Relaxed structures from a DFT study of Cu on Sb's site in Sb2Se3 (Pnma)

They can include metastable forms and reference structures, such as a clean host or a free molecule. Learned potentials proposed many of the starting structures, and made any amorphous part.

A periodic cell (CuSb47Se72, charge +1, atomic moments summing to 0.7 μB), relaxed in r2SCAN+rVV10:
120
Lattice="0 11.9659 11.609 0 11.9659 -11.609 -12.0115 0 11.609" pbc="T T T"
Se -0.631 10.971 -7.299
Se -0.655 14.957 -7.294
Sb -1.731 8.96 -5.356
Sb -1.727 12.962 -5.335
Sb -6.329 10.919 -3.79
Se -2.535 6.976 -3.566
Se -2.517 10.961 -3.539
Se -2.53 14.951 -3.531
Se -8.537 10.917 -2.252
Sb -0.354 2.978 -1.972
Sb -0.368 6.977 -1.989
Sb -0.353 10.963 -1.975
Sb -0.363 14.95 -1.979
Sb -0.352 18.951 -1.983
Se -5.362 8.934 -1.458
Se -5.365 12.922 -1.488
Se -5.368 16.954 -1.481
Se -1.534 4.984 -0.619
Se -1.538 8.974 -0.613
Se -1.52 12.964 -0.601
Se -1.523 16.954 -0.611
Se -1.555 20.934 -0.616
Sb -7.801 8.867 -0.521
Sb -7.745 12.891 -0.436
Sb -4.248 14.952 0.395
Sb -4.322 18.994 0.368
Sb -4.209 6.986 0.458
Sb -4.253 10.934 0.491
Se -10.495 10.972 0.618
Se -6.618 6.957 1.545
Se -6.626 14.946 1.482
Se -6.633 10.962 1.56
Sb -11.664 12.963 1.985
Se -3.488 16.946 2.209
Se -3.572 21.039 2.223
Se -3.477 8.999 2.319
Se -3.467 12.966 2.254
Se -3.384 5.054 2.357
Se -9.475 8.983 3.549
Se -9.49 12.962 3.541
Se -9.483 16.957 3.557
Sb -5.715 17.051 3.593
Sb -5.702 12.881 3.668
Sb -5.637 4.959 3.819
Sb -5.622 8.978 3.923
Sb -5.724 20.954 3.91
Se -0.645 6.97 4.34
Se -0.632 10.97 4.306
Se -0.63 14.956 4.308
Se -0.627 18.943 4.301
Se -4.475 14.98 5.044
Se -4.493 18.966 5.09
Se -4.465 2.961 5.223
Se -4.5 11.014 5.211
Se -4.447 7.019 5.266
Sb -10.264 10.957 5.346
Sb -10.28 14.961 5.347
Se -4.465 22.901 5.265
Sb -10.262 6.976 5.353
Sb -10.269 18.966 5.371
Sb -1.748 8.964 6.249
Sb -1.731 12.953 6.243
Sb -1.723 16.947 6.229
Sb -1.739 4.988 6.258
Se -7.544 4.941 6.442
Se -7.565 12.981 6.427
Se -7.534 0.952 6.478
Se -7.55 8.981 6.457
Se -7.614 16.882 6.523
Se -7.518 20.875 6.465
Se -11.365 4.995 7.291
Se -11.359 8.973 7.297
Se -11.356 12.958 7.313
Sb -6.014 14.939 7.269
Se -11.374 16.951 7.31
Sb -6.35 2.959 7.801
Sb -6.335 6.952 7.752
Sb -6.41 10.981 7.815
Sb -6.387 18.869 7.863
Se -2.553 10.974 8.049
Se -2.505 14.97 8.033
Se -2.518 6.983 8.07
Se -8.553 6.915 9.311
Se -8.533 2.951 9.367
Se -8.605 10.916 9.383
Se -8.511 18.849 9.422
Sb -0.401 10.968 9.633
Se -7.637 14.296 9.943
Se -5.466 13.285 10.049
Se -5.41 8.958 10.11
Se -5.236 16.961 10.278
Sb -7.852 8.917 11.047
Se -1.587 12.983 10.972
Sb -7.783 4.933 11.135
Cu -7.515 12.256 11.089
Sb -7.508 16.788 11.519
Se -10.485 2.991 12.227
Se -10.48 6.988 12.232
Se -10.452 10.951 12.25
Sb -4.371 11.007 12.162
Se -10.374 14.947 12.194
Sb -4.128 15.008 12.197
Se -10.446 18.95 12.234
Se -6.826 11.068 13.013
Se -6.652 6.977 13.142
Se -6.503 14.974 13.314
Sb -11.593 16.917 13.543
Sb -11.647 4.996 13.592
Sb -11.667 8.992 13.592
Sb -11.589 12.98 13.571
Sb -11.65 20.933 13.593
Se -3.479 12.904 13.956
Se -9.495 8.967 15.175
Se -9.454 12.962 15.185
Se -9.454 16.943 15.164
Sb -5.651 12.928 15.551
Sb -10.271 10.969 16.976
Sb -10.263 14.954 16.973
Se -11.374 8.978 18.918
Se -11.367 12.962 18.912

A periodic cell (CuSb47Se72, charge +3, atomic moments summing to 0.7 μB), relaxed in r2SCAN+rVV10:
120
Lattice="0 11.9659 11.609 0 11.9659 -11.609 -12.0115 0 11.609" pbc="T T T"
Se -0.67 10.929 -7.261
Se -0.646 14.916 -7.308
Sb -1.724 8.938 -5.324
Sb -1.733 12.95 -5.349
Sb -6.339 10.753 -3.755
Se -2.533 14.971 -3.556
Se -2.493 6.911 -3.511
Se -2.546 10.95 -3.522
Sb -0.378 10.956 -2.03
Sb -0.374 14.943 -1.96
Sb -0.406 2.931 -1.914
Sb -0.348 6.945 -1.891
Sb -0.383 18.922 -1.941
Se -5.373 8.761 -1.464
Se -5.375 12.787 -1.463
Se -5.4 16.757 -1.468
Se -1.564 4.952 -0.564
Se -1.486 8.964 -0.58
Se -1.537 12.964 -0.61
Se -1.588 16.957 -0.616
Se -1.594 20.908 -0.611
Sb -7.784 8.723 -0.461
Sb -7.784 12.739 -0.455
Sb -4.264 10.745 0.402
Sb -4.292 14.799 0.434
Sb -4.296 18.791 0.39
Sb -4.261 6.648 0.463
Se -10.519 10.927 0.608
Se -6.656 6.76 1.546
Se -6.631 10.784 1.522
Se -6.653 14.775 1.562
Sb -11.687 12.917 2.003
Se -3.561 16.845 2.249
Se -3.555 4.719 2.295
Se -3.488 8.787 2.258
Se -3.499 12.791 2.256
Se -3.512 20.724 2.3
Se -9.505 12.905 3.542
Sb -5.778 12.851 3.544
Se -9.458 16.878 3.55
Se -9.5 8.958 3.553
Sb -5.686 8.703 3.674
Sb -5.721 4.784 3.905
Sb -5.659 16.829 3.895
Sb -5.673 20.76 3.95
Se -0.581 7.006 4.203
Se -0.602 10.964 4.263
Se -0.632 14.928 4.276
Se -0.647 18.947 4.363
Se -4.485 10.777 5.062
Se -4.55 14.792 5.148
Se -4.531 6.794 5.187
Se -4.494 2.81 5.255
Sb -10.276 14.943 5.34
Se -4.443 18.747 5.283
Se -4.465 22.718 5.276
Sb -10.26 6.985 5.357
Sb -10.286 10.942 5.357
Sb -10.253 18.918 5.352
Sb -1.712 8.978 6.206
Sb -1.75 4.969 6.269
Sb -1.729 12.957 6.256
Sb -1.751 16.948 6.279
Se -7.559 4.814 6.469
Se -7.572 12.703 6.505
Se -7.591 16.717 6.534
Se -7.526 20.707 6.526
Se -7.627 8.88 6.623
Se -11.334 4.925 7.276
Sb -5.963 10.78 7.291
Se -11.382 12.95 7.341
Se -11.355 16.957 7.258
Se -11.367 8.954 7.362
Sb -6.221 14.721 7.602
Sb -6.351 2.795 7.767
Sb -6.36 6.832 7.831
Sb -6.341 18.71 7.877
Se -2.51 6.985 8.017
Se -2.515 10.925 8.015
Se -2.547 14.921 8.052
Se -8.567 2.764 9.323
Se -8.468 14.726 9.33
Se -8.542 6.777 9.402
Se -8.535 18.695 9.421
Se -8.55 22.731 9.381
Sb -0.385 10.934 9.679
Se -5.444 12.739 10.141
Se -5.404 8.839 10.152
Se -5.366 16.705 10.22
Se -7.782 12.655 10.382
Se -1.641 12.907 10.985
Sb -7.851 4.738 11.053
Sb -7.74 16.667 11.286
Sb -7.676 8.652 11.355
Sb -4.4 14.626 12.149
Se -10.52 2.916 12.227
Sb -4.295 10.756 12.23
Se -10.274 11.133 12.195
Se -10.515 15.016 12.223
Se -10.506 18.933 12.234
Se -10.455 6.939 12.26
Cu -8.203 12.615 12.793
Se -6.74 6.829 13.047
Se -6.803 14.665 13.235
Se -6.678 10.695 13.291
Sb -11.649 4.945 13.631
Sb -11.643 13.001 13.586
Sb -11.708 16.961 13.607
Sb -11.683 20.915 13.599
Sb -11.491 9.001 13.66
Se -3.513 12.745 13.985
Se -9.408 12.952 15.063
Se -9.36 8.971 15.203
Se -9.518 16.973 15.175
Sb -5.688 12.754 15.587
Sb -10.273 10.958 16.997
Sb -10.307 15.041 17.009
Se -7.546 12.742 18.082
Se -11.322 8.966 18.85
Se -11.368 12.944 18.914

A periodic cell (CuSb47Se72, charge -2), relaxed in r2SCAN+rVV10:
120
Lattice="0 11.9659 11.609 0 11.9659 -11.609 -12.0115 0 11.609" pbc="T T T"
Se -0.666 10.989 -7.302
Se -0.67 14.974 -7.296
Sb -1.77 8.986 -5.384
Sb -1.778 12.98 -5.359
Sb -6.396 10.985 -3.816
Se -2.54 10.983 -3.552
Se -2.534 6.997 -3.55
Se -2.54 14.973 -3.549
Se -8.554 10.991 -2.237
Sb -0.328 3.022 -2
Sb -0.356 6.997 -1.988
Sb -0.363 10.983 -1.988
Sb -0.358 14.968 -1.989
Sb -0.354 18.958 -1.988
Se -5.382 8.994 -1.514
Se -5.387 12.99 -1.497
Se -5.383 16.989 -1.516
Se -1.538 5.008 -0.638
Se -1.544 8.991 -0.632
Se -1.54 12.977 -0.626
Se -1.542 16.964 -0.634
Se -1.534 20.953 -0.637
Sb -7.755 8.952 -0.468
Sb -7.754 12.988 -0.417
Sb -4.288 10.988 0.44
Sb -4.293 15.005 0.437
Sb -4.246 6.987 0.513
Sb -4.246 19.01 0.509
Se -10.477 10.979 0.642
Se -6.634 7.019 1.533
Se -6.66 11.003 1.489
Se -6.658 14.982 1.495
Sb -11.676 12.985 1.963
Se -3.488 12.993 2.238
Se -3.44 5.06 2.27
Se -3.472 9.026 2.266
Se -3.473 16.962 2.262
Se -3.442 20.931 2.266
Se -9.502 8.993 3.553
Se -9.506 12.983 3.553
Se -9.504 16.972 3.559
Sb -5.65 4.979 3.693
Sb -5.649 21.014 3.695
Sb -5.633 12.994 3.836
Sb -5.639 9 3.863
Sb -5.641 16.993 3.856
Se -0.659 6.989 4.326
Se -0.654 10.989 4.322
Se -0.652 14.969 4.319
Se -0.655 18.971 4.317
Se -4.485 3.022 5.157
Se -4.506 7.029 5.211
Se -4.481 11.016 5.224
Se -4.482 14.971 5.219
Se -4.509 18.963 5.208
Se -4.484 22.959 5.162
Sb -10.281 7.005 5.37
Sb -10.291 10.99 5.361
Sb -10.293 14.967 5.363
Sb -10.283 18.959 5.374
Sb -1.77 5.005 6.233
Sb -1.773 8.985 6.262
Sb -1.763 12.98 6.263
Sb -1.769 16.969 6.257
Se -7.567 1.022 6.431
Se -7.577 5.006 6.433
Se -7.581 8.991 6.41
Se -7.613 12.988 6.433
Se -7.577 16.985 6.411
Se -7.578 20.967 6.439
Se -11.383 5.015 7.297
Se -11.397 9 7.289
Se -11.394 12.978 7.296
Se -11.397 16.96 7.296
Sb -6.398 3.02 7.793
Sb -6.411 7 7.782
Sb -6.407 18.97 7.784
Sb -6.506 10.982 7.857
Sb -6.501 14.987 7.856
Se -2.537 6.998 8.067
Se -2.523 10.981 8.074
Se -2.522 14.984 8.071
Se -8.557 3.022 9.37
Se -8.551 7.049 9.388
Se -8.626 11.018 9.438
Se -8.618 14.956 9.441
Se -8.552 18.929 9.388
Sb -0.329 10.969 9.606
Se -5.399 9.029 10.12
Cu -7.462 12.978 10.089
Se -5.126 12.998 10.103
Se -5.398 16.951 10.123
Se -1.468 12.983 10.982
Sb -7.761 5.061 11.133
Sb -7.753 9.153 11.233
Sb -7.759 16.835 11.223
Sb -4.315 11.081 11.92
Sb -4.312 14.913 11.924
Se -10.477 3.025 12.251
Se -10.489 7.008 12.251
Se -10.485 10.974 12.254
Se -10.483 14.981 12.251
Se -10.491 18.959 12.25
Se -6.633 7.002 13.139
Se -6.622 11.022 13.116
Se -6.611 14.97 13.13
Sb -11.675 5.019 13.601
Sb -11.688 9.009 13.594
Sb -11.659 12.982 13.607
Sb -11.685 16.957 13.587
Sb -11.678 20.953 13.603
Se -3.465 12.99 13.815
Se -9.51 8.989 15.166
Se -9.49 12.978 15.174
Se -9.509 16.97 15.165
Sb -5.611 12.994 15.374
Sb -10.278 10.984 16.975
Sb -10.275 14.978 16.974
Se -11.387 8.984 18.912
Se -11.382 12.98 18.92

A periodic cell (CuSb47Se72), relaxed in r2SCAN+rVV10:
120
Lattice="0 11.9659 11.609 0 11.9659 -11.609 -12.0115 0 11.609" pbc="T T T"
Se -0.639 10.985 -7.277
Se -0.652 14.972 -7.281
Sb -1.735 8.969 -5.348
Sb -1.735 12.977 -5.324
Sb -6.349 10.946 -3.758
Se -2.526 6.98 -3.546
Se -2.511 10.974 -3.528
Se -2.524 14.965 -3.516
Se -8.536 10.93 -2.213
Sb -0.337 2.99 -1.964
Sb -0.354 6.989 -1.98
Sb -0.344 10.978 -1.962
Sb -0.354 14.966 -1.966
Sb -0.349 18.967 -1.967
Se -5.364 12.948 -1.467
Se -5.361 16.965 -1.453
Se -5.352 8.952 -1.443
Se -1.508 4.991 -0.605
Se -1.525 8.981 -0.606
Se -1.512 12.976 -0.586
Se -1.516 16.964 -0.594
Se -1.547 20.952 -0.599
Sb -7.767 8.862 -0.452
Sb -7.744 12.913 -0.416
Sb -4.252 14.968 0.448
Sb -4.318 18.988 0.419
Sb -4.204 7.002 0.479
Sb -4.243 10.958 0.515
Se -10.489 10.986 0.642
Se -6.633 14.957 1.508
Se -6.588 6.985 1.564
Se -6.623 10.983 1.562
Sb -11.658 12.975 2.008
Se -3.553 21.048 2.244
Se -3.434 9.02 2.328
Se -3.464 12.99 2.291
Se -3.474 16.954 2.259
Se -3.38 5.044 2.353
Se -9.478 8.993 3.564
Se -9.488 12.974 3.57
Se -9.478 16.969 3.579
Sb -5.693 17.033 3.69
Sb -5.625 4.976 3.826
Sb -5.674 12.925 3.767
Sb -5.605 8.982 3.898
Sb -5.717 20.961 3.887
Se -0.623 10.984 4.32
Se -0.619 14.969 4.317
Se -0.63 18.956 4.319
Se -0.645 6.981 4.35
Se -4.489 18.974 5.133
Se -4.456 2.992 5.235
Se -4.423 7.018 5.244
Se -4.487 11.02 5.237
Se -4.498 14.987 5.157
Se -4.477 22.913 5.26
Sb -10.261 6.992 5.372
Sb -10.271 10.964 5.371
Sb -10.281 14.97 5.372
Sb -10.27 18.97 5.393
Sb -1.721 16.952 6.248
Sb -1.735 4.999 6.269
Sb -1.742 8.978 6.261
Sb -1.731 12.973 6.258
Se -7.528 8.959 6.424
Se -7.54 0.983 6.496
Se -7.539 4.97 6.46
Se -7.572 12.997 6.466
Se -7.626 16.927 6.527
Se -7.528 20.908 6.482
Se -11.359 5.004 7.311
Se -11.366 8.985 7.318
Se -11.36 12.971 7.329
Se -11.368 16.963 7.332
Sb -6.125 14.957 7.477
Sb -6.345 2.981 7.816
Sb -6.334 6.969 7.779
Sb -6.434 10.958 7.833
Sb -6.399 18.904 7.875
Se -2.516 6.993 8.082
Se -2.533 10.99 8.067
Se -2.499 14.978 8.06
Se -8.545 6.929 9.338
Se -8.631 10.877 9.345
Se -8.526 2.985 9.389
Se -8.512 18.868 9.444
Sb -0.38 10.98 9.649
Se -7.723 14.335 9.954
Se -5.398 8.985 10.145
Se -5.526 13.251 10.058
Se -5.213 16.971 10.268
Cu -7.447 12.111 11.049
Se -1.56 12.989 10.993
Sb -7.845 8.974 11.059
Sb -7.765 4.962 11.178
Sb -7.515 16.727 11.444
Se -10.478 6.995 12.247
Sb -4.39 11.039 12.198
Se -10.375 14.979 12.223
Sb -4.132 15.02 12.174
Se -10.448 18.971 12.25
Se -10.474 3.002 12.254
Se -10.451 10.959 12.254
Se -6.798 11.1 13.126
Se -6.65 6.98 13.172
Se -6.497 14.983 13.296
Sb -11.64 5.005 13.613
Sb -11.663 8.997 13.608
Sb -11.582 12.989 13.583
Sb -11.601 16.939 13.572
Sb -11.656 20.943 13.609
Se -3.459 12.947 13.977
Se -9.489 8.975 15.19
Se -9.446 12.974 15.198
Se -9.457 16.959 15.184
Sb -5.648 12.94 15.531
Sb -10.26 10.977 16.991
Sb -10.257 14.962 16.994
Se -11.369 8.991 18.937
Se -11.363 12.968 18.927

A periodic cell (CuSb47Se72, charge +2), relaxed in r2SCAN+rVV10:
120
Lattice="0 11.9659 11.609 0 11.9659 -11.609 -12.0115 0 11.609" pbc="T T T"
Se -0.665 10.891 -7.266
Se -0.651 14.868 -7.284
Sb -1.731 8.889 -5.322
Sb -1.745 12.884 -5.301
Sb -6.347 10.815 -3.755
Se -2.505 6.857 -3.54
Se -2.552 10.882 -3.511
Se -2.546 14.901 -3.529
Se -8.551 10.818 -2.218
Sb -0.394 2.881 -1.953
Sb -0.379 10.88 -1.962
Sb -0.382 14.888 -1.968
Sb -0.361 6.874 -1.942
Sb -0.376 18.884 -1.941
Se -5.381 8.828 -1.457
Se -5.4 16.807 -1.472
Se -5.385 12.839 -1.447
Se -1.558 4.888 -0.592
Se -1.547 8.866 -0.602
Se -1.551 12.891 -0.602
Se -1.573 16.908 -0.609
Se -1.578 20.867 -0.596
Sb -7.782 8.799 -0.441
Sb -7.791 12.796 -0.431
Sb -4.278 10.836 0.419
Sb -4.305 14.868 0.444
Sb -4.295 18.87 0.405
Sb -4.229 6.767 0.499
Se -10.511 10.89 0.628
Se -6.643 10.847 1.531
Se -6.623 6.846 1.575
Se -6.664 14.833 1.562
Sb -11.668 12.877 2.021
Se -3.472 4.856 2.324
Se -3.487 8.875 2.287
Se -3.512 12.851 2.27
Se -3.579 16.904 2.257
Se -3.533 20.785 2.303
Se -9.486 8.911 3.568
Se -9.495 12.874 3.569
Sb -5.769 12.905 3.607
Se -9.473 16.844 3.568
Sb -5.686 8.763 3.711
Sb -5.663 4.846 3.891
Sb -5.672 16.867 3.921
Sb -5.693 20.805 3.956
Se -0.629 6.893 4.295
Se -0.601 10.904 4.256
Se -0.614 14.865 4.273
Se -0.641 18.881 4.338
Se -4.485 10.864 5.095
Se -4.516 6.892 5.234
Se -4.546 14.842 5.17
Se -4.463 2.861 5.265
Se -4.456 18.801 5.284
Se -4.466 22.761 5.273
Sb -10.267 6.906 5.369
Sb -10.293 10.882 5.372
Sb -10.286 14.895 5.372
Sb -10.272 18.869 5.368
Sb -1.716 8.893 6.221
Sb -1.7 12.887 6.237
Sb -1.729 16.869 6.242
Sb -1.739 4.919 6.255
Se -7.542 0.842 6.471
Se -7.55 4.878 6.485
Se -7.578 12.774 6.537
Se -7.542 20.777 6.523
Se -7.609 8.948 6.634
Se -7.59 16.77 6.559
Se -11.337 4.87 7.271
Se -11.365 8.888 7.341
Sb -5.969 10.858 7.33
Se -11.366 16.884 7.307
Se -11.38 12.89 7.358
Sb -6.245 14.783 7.693
Sb -6.346 2.856 7.775
Sb -6.343 6.88 7.835
Sb -6.351 18.782 7.893
Se -2.513 6.935 8.04
Se -2.51 10.881 8.026
Se -2.535 14.862 8.037
Se -8.565 2.809 9.327
Se -8.546 6.823 9.394
Se -8.473 14.789 9.366
Se -8.538 18.761 9.433
Sb -0.383 10.891 9.661
Se -5.406 8.906 10.162
Se -5.469 12.831 10.216
Se -5.353 16.796 10.227
Se -7.819 12.738 10.516
Se -1.614 12.867 10.984
Sb -7.847 4.782 11.064
Sb -7.688 8.68 11.346
Sb -7.723 16.749 11.3
Se -10.512 2.889 12.237
Se -10.473 6.881 12.24
Sb -4.317 10.827 12.207
Se -10.432 10.9 12.172
Sb -4.315 14.74 12.15
Se -10.481 14.92 12.212
Se -10.496 18.885 12.248
Cu -7.87 12.815 12.938
Se -6.745 6.872 13.052
Se -6.699 10.755 13.294
Se -6.662 14.88 13.281
Sb -11.63 12.884 13.548
Sb -11.656 4.894 13.629
Sb -11.616 8.923 13.566
Sb -11.677 16.875 13.592
Sb -11.671 20.867 13.62
Se -3.499 12.8 13.974
Se -9.403 12.888 15.033
Se -9.453 8.876 15.158
Se -9.489 16.904 15.16
Sb -5.661 12.814 15.58
Sb -10.249 10.871 16.941
Sb -10.261 14.922 16.958
Se -11.33 8.921 18.862
Se -11.348 12.879 18.908

A periodic cell (CuSb47Se72, charge -4), relaxed in r2SCAN+rVV10:
120
Lattice="0 11.9659 11.609 0 11.9659 -11.609 -12.0115 0 11.609" pbc="T T T"
Se -0.638 10.973 -7.322
Se -0.665 14.997 -7.281
Sb -1.766 8.879 -5.369
Sb -1.766 13.062 -5.37
Sb -6.387 10.952 -3.775
Se -2.535 10.978 -3.603
Se -2.514 7.026 -3.492
Se -2.505 14.937 -3.514
Sb -0.252 10.981 -2.299
Se -8.562 10.954 -2.214
Sb -0.329 2.944 -2.054
Sb -0.343 18.998 -2.05
Sb -0.241 6.916 -1.923
Sb -0.245 15.033 -1.938
Se -5.404 8.946 -1.498
Se -5.404 12.966 -1.477
Se -5.39 16.973 -1.506
Se -1.553 9.062 -0.752
Se -1.563 12.915 -0.756
Se -1.548 5.05 -0.587
Se -1.553 16.899 -0.595
Se -1.525 20.886 -0.564
Sb -7.794 8.906 -0.494
Sb -7.756 12.984 -0.37
Sb -4.314 15.036 0.413
Sb -4.277 6.893 0.496
Sb -4.278 10.962 0.492
Sb -4.258 19.011 0.505
Se -10.473 10.952 0.701
Sb -0.203 9.524 1.541
Se -6.658 10.978 1.525
Se -6.678 14.964 1.498
Se -6.639 6.97 1.585
Sb -0.245 12.482 1.564
Sb -11.689 12.968 1.986
Se -3.499 12.984 2.235
Se -3.457 5.012 2.28
Se -3.475 8.984 2.261
Se -3.503 16.946 2.263
Se -3.468 20.896 2.301
Se -9.534 17.069 3.522
Se -9.494 8.923 3.579
Se -9.5 13.012 3.567
Sb -5.668 4.935 3.694
Sb -5.699 20.989 3.721
Sb -5.656 8.948 3.851
Sb -5.656 12.972 3.859
Sb -5.658 16.975 3.879
Se -0.723 7.052 4.404
Se -0.739 14.899 4.443
Se -0.666 18.908 4.357
Se -0.693 10.975 4.601
Se -4.485 2.97 5.181
Se -4.498 6.983 5.196
Se -4.47 10.991 5.204
Se -4.466 14.96 5.211
Se -4.514 18.937 5.217
Se -4.493 22.925 5.176
Sb -10.271 6.859 5.317
Sb -10.287 10.98 5.346
Sb -10.268 15.093 5.293
Sb -10.279 19.076 5.252
Sb -1.738 5.058 6.254
Sb -1.78 8.995 6.341
Sb -1.771 12.932 6.334
Sb -1.761 16.893 6.317
Se -7.542 8.945 6.396
Se -7.571 12.967 6.422
Se -7.561 16.948 6.44
Se -7.549 0.992 6.481
Se -7.558 4.969 6.459
Se -7.546 20.932 6.473
Se -11.386 8.992 7.303
Se -11.374 12.969 7.291
Se -11.382 16.963 7.336
Se -11.39 4.985 7.377
Sb -6.349 6.947 7.767
Sb -6.433 10.94 7.791
Sb -6.444 14.971 7.846
Sb -6.385 18.945 7.835
Sb -6.375 2.986 7.851
Se -2.578 6.914 8.145
Se -2.599 10.95 8.19
Se -2.574 15.02 8.169
Se -8.567 2.992 9.385
Se -8.516 7.034 9.35
Se -8.571 10.957 9.355
Se -8.581 14.897 9.422
Se -8.57 18.9 9.384
Sb -0.379 10.948 9.62
Se -5.364 9.013 10.123
Cu -7.473 12.915 10.099
Se -5.142 12.949 10.141
Se -5.417 16.903 10.153
Sb -7.82 5.082 11.136
Se -1.473 12.988 11.055
Sb -7.729 9.112 11.203
Sb -7.837 16.726 11.265
Sb -4.328 14.858 11.921
Sb -4.29 11.058 11.979
Se -10.454 6.868 12.097
Se -10.373 11.028 12.062
Se -10.45 15.09 12.12
Se -10.46 2.987 12.28
Se -10.469 18.959 12.282
Se -6.659 6.991 13.13
Se -6.628 10.98 13.123
Se -6.645 14.924 13.127
Sb -11.73 5.061 13.376
Sb -11.743 16.897 13.372
Sb -11.685 20.927 13.632
Se -3.498 12.965 13.861
Se -9.612 9.059 15.103
Se -9.624 12.906 15.104
Se -9.557 16.842 15.151
Sb -5.656 12.957 15.44
Sb -10.149 10.984 16.839
Sb -10.284 14.83 16.868
Se -11.449 8.945 19.109
Se -11.455 12.982 19.135

A periodic cell (CuSb47Se72, charge -1, atomic moments summing to 0.7 μB), relaxed in r2SCAN+rVV10:
120
Lattice="0 11.9659 11.609 0 11.9659 -11.609 -12.0115 0 11.609" pbc="T T T"
Se -0.625 10.969 -7.316
Se -0.63 14.956 -7.317
Sb -1.732 8.972 -5.381
Sb -1.727 12.969 -5.374
Sb -6.357 10.945 -3.821
Se -2.515 6.975 -3.573
Se -2.503 10.97 -3.564
Se -2.51 14.952 -3.561
Se -8.518 10.957 -2.245
Sb -0.296 3.003 -2.019
Sb -0.337 6.986 -2.008
Sb -0.328 10.967 -2.005
Sb -0.328 14.95 -1.998
Sb -0.337 18.937 -2.001
Se -5.364 8.95 -1.514
Se -5.358 12.967 -1.513
Se -5.359 16.961 -1.528
Se -1.499 4.987 -0.649
Se -1.517 8.977 -0.645
Se -1.507 12.961 -0.64
Se -1.522 16.939 -0.646
Se -1.516 20.932 -0.648
Sb -7.737 8.915 -0.457
Sb -7.728 12.946 -0.44
Sb -4.258 10.981 0.437
Sb -4.27 14.988 0.413
Sb -4.276 19.016 0.445
Sb -4.217 6.986 0.477
Se -10.451 10.956 0.625
Se -6.601 6.976 1.52
Se -6.634 10.971 1.482
Se -6.632 14.971 1.49
Sb -11.634 12.965 1.961
Se -3.46 12.972 2.225
Se -3.481 16.979 2.227
Se -3.548 21.016 2.184
Se -3.393 5.039 2.264
Se -3.444 9.013 2.252
Se -9.471 8.973 3.529
Se -9.456 12.96 3.531
Se -9.457 16.954 3.541
Sb -5.62 4.953 3.683
Sb -5.607 8.973 3.837
Sb -5.616 12.971 3.811
Sb -5.653 16.966 3.761
Sb -5.644 20.963 3.801
Se -0.625 6.974 4.315
Se -0.623 10.97 4.301
Se -0.621 14.948 4.3
Se -0.625 18.95 4.294
Se -4.455 2.945 5.122
Se -4.452 14.986 5.146
Se -4.511 18.986 5.144
Se -4.469 7.003 5.189
Se -4.449 10.993 5.197
Se -4.431 22.917 5.182
Sb -10.251 6.983 5.339
Sb -10.251 10.97 5.339
Sb -10.251 14.951 5.34
Sb -10.248 18.943 5.355
Sb -1.734 4.987 6.222
Sb -1.74 8.962 6.236
Sb -1.727 12.957 6.24
Sb -1.725 16.94 6.229
Se -7.524 0.976 6.413
Se -7.535 4.955 6.385
Se -7.542 8.974 6.401
Se -7.541 12.979 6.417
Se -7.541 20.925 6.432
Se -7.574 16.893 6.487
Se -11.354 4.997 7.274
Se -11.357 8.979 7.277
Se -11.349 12.957 7.283
Se -11.36 16.945 7.273
Sb -6.368 6.952 7.743
Sb -6.366 2.983 7.77
Sb -6.435 10.961 7.802
Sb -6.34 14.926 7.819
Sb -6.41 18.913 7.828
Se -2.513 6.974 8.046
Se -2.485 14.969 8.042
Se -2.498 10.963 8.051
Se -8.52 2.978 9.343
Se -8.539 6.971 9.311
Se -8.592 11.008 9.377
Se -8.526 18.878 9.407
Sb -0.31 10.95 9.592
Se -8.336 14.646 9.584
Se -5.387 8.977 10.045
Se -5.081 13.065 10.039
Se -5.325 16.941 10.126
Cu -7.352 12.689 10.68
Se -1.438 12.971 10.971
Sb -7.743 5.027 11.113
Sb -7.779 9.077 11.117
Sb -7.668 16.74 11.25
Sb -4.266 11.071 11.81
Sb -4.187 14.938 11.977
Se -10.439 3.003 12.233
Se -10.458 6.99 12.223
Se -10.447 10.954 12.231
Se -10.44 14.965 12.224
Se -10.461 18.941 12.232
Se -6.744 11.267 12.658
Se -6.649 7.01 13.098
Se -6.526 14.954 13.141
Sb -11.63 4.996 13.579
Sb -11.652 8.987 13.575
Sb -11.612 12.963 13.58
Sb -11.646 16.939 13.566
Sb -11.652 20.931 13.585
Se -3.452 12.911 13.78
Se -9.48 8.976 15.149
Se -9.471 16.945 15.141
Se -9.452 12.962 15.155
Sb -5.586 12.937 15.389
Sb -10.247 10.965 16.957
Sb -10.242 14.957 16.952
Se -11.359 8.967 18.896
Se -11.352 12.961 18.903
